Calculated properties

| formula | theory | cell volume per atom [Å³ per atom] | experiment |
|---|---|---|---|
| rhombohedral LaGaO3 | DFT-r2SCAN | 11.8 | volume 11.91 Å³/atom (diffraction) |